Computed values

In₃Co (P4₂/mnm) / PET-OMat-S (machine-learned potential) / volume: 21.2 Å3/atom; vs measured: volume 20.68 Å³/atom (diffraction)